Computed values

Formula & Space group & Method & ΔH_f [eV atom⁻¹] & expt. \\
\hline
Co2B & I4/mcm & PBE+D3 & -0.28 & - \\
pyrite-type SiAs2 & Pa-3 & DFT-r2SCAN & 0.03 & SiAs2 (Pbam): formation enthalpy -11.1 kJ/mol, or -0.03835 eV/atom (298 K, direct synthesis drop calorimetry) \\
CaTe₂O₅ & P2₁/c & r²SCAN+D3 & -1.79 & - \\
cobalt chromite spinel & - & B3LYP & -2.30 & formation enthalpy -1437.5 kJ/mol (298.15 K) \\
γ-copper(I) iodide & - & AM05 & -0.09 & formation enthalpy -67.8 kJ/mol, or -0.351 eV/atom (298.15 K) \\
CsCl-type YAu & - & revPBE & -0.87 & - \\
rock-salt CaS & Fm-3m & vdW-DF3-opt2 & -2.32 & formation enthalpy -114.3 kcal/mol, or -2.478 eV/atom (298 K) \\
EuCdGeS₄ & Ama2 & DFT-r2SCAN & -1.14 & - \\
WCl4 & C2/m & HSEsol & -0.94 & formation enthalpy -443.5 kJ/mol \\
antifluorite potassium selenide & Fm-3m & PBE+D3 & -1.14 & formation enthalpy -395 kJ/mol (298 K) \\
NaTl-type lithium aluminide & - & r²SCAN+D3 & -0.20 & formation enthalpy -13 kcal/mol (298 K) \\
La4Ni3O10 & Cmce & r²SCAN0 & -2.87 & - \\
hexaindium heptasulfide & P2₁/m & MS2 & -0.54 & - \\
Fe2P-type Pt₂Ge & P-62m & DFT-HSE06 & -0.52 & - \\
full-Heusler Ru₂TiGe & - & SCAN & -0.85 & - \\
KCu₃S₂ & C2/m & DFT-r2SCAN & -0.58 & - \\
zircon-type yttrium arsenate & I4₁/amd & r²SCAN+rVV10 & -2.67 & - \\
NbIr & P4/mmm & r²SCAN, corrected for spin-orbit coupling & -0.58 & - \\
Ru₂VSi & Fm-3m & optB86b-vdW & -0.54 & - \\
defect chalcopyrite zinc thiogallate & - & DFT-HSE06 & -0.86 & - \\
phosphoric acid & P2₁/c & HSE06+D3 & -1.62 & formation enthalpy -1286 kJ/mol, or -1.666 eV/atom (298 K) \\
HfPtSn & F-43m & DFT-r2SCAN & -1.08 & - \\
β-cadmium tellurite & - & r²SCAN+D4 & -1.28 & CdTeO3 (amorphous): formation enthalpy -618 kJ/mol \\
blue bronze K₃Mo₁₀O₃₀ & - & DFT-r2SCAN & -2.17 & - \\